Crystal & Symmetry & System & Method & Remark & Result & experiment \\
\hline
rhombohedral ordered In$_{0.5}$Al$_{0.5}$ScO$_{3}$ & R3 & - & SevenNet-l3i5 (machine-learned potential) & - & bulk modulus 172 GPa & - \\
BN & - & Sn substituting for B in a sheet, under +1.6% of biaxial strain in its plane, 1 in 16 & HSE06@PBE & doubtful & ionization energy 5.98 eV & - \\
rhombohedral tin monotelluride & - & - & DFT (PBEsol) & - & volume 31.1 Å³/atom & SnTe (Fm-3m): volume = 31.55 Å³/atom (diffraction) \\
trigonal CTaW & P3m1 & $\mathrm{B_{C}}$ center, 1 in 9 & r2SCAN meta-GGA & - & density of states within about 0.4 eV of the Fermi level 0.333 states/eV per atom & - \\